Computed values

Li3VS4 in I-42m by r2SCAN+rVV10 → volume 20 Å³/atom
20-µm-thick zinc-blende GaN drift layer with a doping concentration of 2×10¹⁵ cm⁻³ by PBEsol → energy above the binaries 6.5 meV per atom
ScCoSb in F-43m by r2SCAN → density 6.60 g/cm³, cohesive energy 4.38 eV/atom, states at Fermi level 1.055 per eV per atom
Ba2CuScO4 in P4/mmm by r2SCAN → density 5.47 g/cm³, energy above competing phases -41 meV/atom, cohesive energy 5.72 eV/atom
Cs6Zn2O5 in Cm by HSE06 → calculated least direct gap 3.19 eV
BaMg2P2 in P-3m1, (10-11) surface by r2SCAN+rVV10 → surface energy 0.6 J/m2
2H-SnS2 in P-3m1 by rev-vdW-DF2 → formation energy -0.4 eV/atom [measured: formation enthalpy -167 kJ/mol (298 K)]
SiO2: α-quartz with 1 N and 2 Si added, and 1 O removed, in charge state −1, structure efda2a by r2SCAN → energy from the start -6.97 eV
NiInAsO6 in P-31c by HSE06 → calculated band gap 3.0 eV
HoNiIn2 in Cmcm by r2SCAN (remark: 4f moments left out) → magnetic moment 0.0 μB/atom
ilmenite AgSbO3 by HSE06 → calculated band gap 1.8 eV [measured: optical gap 2.5 eV (at room temperature, by spectroscopic ellipsometry, on a pressed pellet)]
Tb5Ni2Te2 in Cmcm, NSP calculation by r2SCAN → density 8.61 g/cm³, states at Fermi level 0.881 per eV per atom
Cu5Sn2S7 in C2 by r2SCAN → formation energy -0.4 eV/atom
Mg2CuAs2 in P3m1 by r2SCAN → density 4.57 g/cm³, energy above competing phases 99 meV/atom, cohesive energy 3.05 eV/atom, states at Fermi level 0.35 per eV per atom
VO3 (threefold site) adjacent to Nb and Sr in HfO2 with Δμ(O) = −4 eV by VASP (PBEsol, Makov-Payne) → depth of the first electron 1.54 eV, correlation energy U 0.478 eV, binding energy 1.98 eV
Si supercell with 1 Si removed and 1 B and 2 Zn inserted (q = +1, structure 486622) by our DFT code (PBEsol) → energy from the start 0.26 eV